We ran GW (G₀W₀@PBE) on cubic BAs (F-43m) (-0.5% biaxial strain in the (001) plane) and found that its calculated band-gap energy is 1.73 eV. In the lab, unstrained BAs (F-43m) shows a band gap of 1.8 eV (approximate value). We ran HSEsol on lead tin titanium oxide (Pb₂SnTiO₆) (P4mm, No. 99) (-1% biaxial strain in the (001) plane) and found that its calculated lowest direct band-gap energy E_dir is 3.393 eV. We ran HSE06@PBE on Li8SiO6 (P63cm) (+4.5% shear strain between [11-20] and [1-100]) and found that its calculated band-gap energy is 6.28 eV. We ran r2SCAN meta-GGA on CaMn2Se3 (P-3m1) (remark: not the ground state) and found that its maximum site-projected spin moment is 4.489 Bohr magnetons. When SnAl2 (Immm) (+1.6% biaxial strain in the (010) plane, other dimensions held) is calculated with PET-OMAD-S (machine-learned potential), the strain energy is 4.074 meV/atom and the mean in-plane stress (negative in compression) is 1.952 GPa. We ran PET-OMAD-S (machine-learned potential) on CaGa2Se4 (I-4) and found that its elastic modulus C44 is 15.12 GPa, its ν_VRH is 0.281, its longitudinal sound velocity vl (polycrystalline) is 3.120 km s⁻¹, its polycrystalline transverse sound velocity is 1.721 km s⁻¹ and its elastic Debye temperature θD is 194.2 K. When cubic SrHfO3 (Pm-3m) (at 5 GPa) is calculated with RPBE, the atomic volume is 14.1 Å³ per atom. When intermetallic PdCuSn₂ (Pnnm, No. 58) (on the lattice of AuCuSn2) is calculated with WC, the density of states within about 0.2 eV of the Fermi energy is 0.437 states/eV per atom. When Mn₅Fe₅B₄Si₂ (Cm, No. 8) (-3% biaxial strain in the (001) plane, other dimensions held) is calculated with GGA-PBEsol, the density of states within about 0.4 eV of the Fermi energy is 0.959 states/eV per atom, the spin polarisation in the vicinity of the Fermi level is -5.82 %, the maximum site-projected spin moment is 1.367 Bohr magnetons and the mean in-plane stress (negative in compression) is -15.57 GPa. We ran MACE-MPA-0 (machine-learned potential) on ordered Hf₀.₅Ti₀.₅Si (Pmmn, No. 59) and found that its atomic volume is 16.2 Å³ per atom. When lead tin fluoride (PbSnF₄) (C222₁, No. 20) (-2% biaxial strain in the (010) plane) is calculated with HSE06@PBE, the calculated band-gap energy is 4.06 eV. Measurements on unstrained PbSnF4 (fluorite, Fm-3m) find a band gap of 3.5 eV (quenched to room temperature). We ran GGA-PBEsol on tetragonal PbTiO3 (P4mm) (remark: doubtful) and found that its electron effective mass m* is 0.80 m0. We ran GGA-PBEsol on cadmium sodium oxide (CdNaO₂) (P4/mmm, No. 123) and found that its density of states within about 0.2 eV of the Fermi energy is 1.007 states/eV per atom, its average electron speed at the Fermi level is 1.916 10⁵ m/s, its GH is 42.66 GPa, its E_VRH is 112.3 GPa, its elastic modulus C11 is 148.9 GPa and its elastic modulus C12 is 104.0 GPa. When ZrPtS4 (P2/c) is calculated with PET-OMAD-S+D3(BJ) (machine-learned potential) (remark: without LO-TO splitting), the highest-frequency Γ mode without LO–TO splitting is 348 1/cm. When vanadium hafnium molybdenum selenide (V₂HfMoSe₈) (Cmmm, No. 65) is calculated with SCAN, the magnetic moment per atom is 0.32 μB/atom. When rock-salt ScN (Fm3̄m, No. 225) is calculated with AM05, the density of states within about 0.2 eV of the Fermi energy is 0.031 states/eV per atom, the GH is 165.3 GPa, the E_VRH is 393.5 GPa, the elastic modulus C11 is 424.3 GPa, the elastic modulus C12 is 105.5 GPa and the elastic modulus C44 is 169.3 GPa. When strontium cerium oxide (SrCeO₃) (P3m1, No. 156) is calculated with PBEsol0, the calculated lowest direct band-gap energy E_dir is 4.319 eV. We ran GGA-PBE on HfSn3O8 (P2) (remark: without LO-TO splitting) and found that its highest-frequency Γ mode without LO–TO splitting is 709 1/cm. When AgCu5I6 (Pm) (+1.5% uniaxial strain along [010], other dimensions held) is calculated with GFN1-xTB (tight binding), the mh* (harmonic average over directions) is 0.877 m0, the strain energy is 1.606 meV/atom and the stress along the uniaxial loading direction (positive for tension) is 1.111 GPa. When intermetallic CoNiCuAl₃ (Cmcm, No. 63) (at 6 GPa) is calculated with EAM (force field), the atomic volume is 12.7 Å³ per atom. When GeScSbS₄ (I4̄m2, No. 119) is calculated with PET-MAD-S 1.6 (machine-learned potential), the atomic volume is 22.1 Å³ per atom. When beryllium bismuth bromide (Be₂BiBr) (P3m1, No. 156) (on the lattice of Be2BiI) is calculated with PBE+D3(BJ), the wavenumber of the lowest-lying optical phonon at the Brillouin zone centre (negative if imaginary) is -141.4 1/cm. We ran HSE06 hybrid DFT on europium strontium oxide (EuSrO₂) (Pm, No. 6) and found that its magnetic moment per atom is 1.75 μB/atom. When scandium oxide (Sc₂O₃) (R3̄c, No. 167) (-3% uniaxial strain along [1-100], other dimensions held) is calculated with GGA-PBEsol, the strain energy is 10.98 meV/atom and the stress along the uniaxial loading direction (positive for tension) is -10.36 GPa. When ordered Cd₀.₅Zn₀.₅Se₀.₅Te₀.₅ (Pmm2, No. 25) (+1% biaxial strain in the (001) plane) is calculated with DFT-LDA, the a is 4.239 Å, the lattice parameter b is 4.288 Å, the length of lattice vector c is 5.925 Å, the D_calc is 5.925 g/cm3, the ⟨dNN⟩ is 2.533 Å and the minimum first-shell distance around Se is 2.469 Å. We ran WC on delta-AuSn (P63/mmc) (-4.5% biaxial strain in the (11-20) plane, other dimensions held) and found that its calculated band-gap energy is 0.00 eV. Experiment gives unstrained AuSn (B8_1, P63/mmc) a band gap of 0 eV (a metal, no gap). When nickel oxide (NiO) (P4/nmm, No. 129) is calculated with rev-vdW-DF2, the atomic volume is 10.4 Å³ per atom. When NiO (Fm-3m) is measured, the volume is 9.12 Å³/atom (diffraction). We ran PBE+D3(BJ) on ordered InTe₀.₂₅Se₀.₅S₀.₂₅ (P3m1, No. 156) (remark: doubtful: the gap is so narrow that the bands may be inverted) and found that its electron effective mass m* is 0.06 m0. When ordered Ta₀.₅Nb₀.₅Al₃ (Cmmm, No. 65) (-1.5% biaxial strain in the (010) plane) is calculated with MACE-MPA-0 (machine-learned potential), the wavenumber of the lowest-lying optical phonon at the Brillouin zone centre (negative if imaginary) is 137.2 1/cm. We ran r2SCAN meta-GGA on yttrium rhodium silicide (YRh₂Si₂) (I4/mmm, No. 139) (at 4 GPa) and found that its atomic volume is 15.9 Å³ per atom. When a sheet of AsSbSeTe2 is calculated with HSEsol, the calculated lowest direct band-gap energy E_dir is 0.920 eV. When L12 LuAl₃ (Pm3̄m, No. 221) (on the lattice of LuGa3) is calculated with PBE+D4, the average electron speed at the Fermi level is 6.906 10⁵ m/s.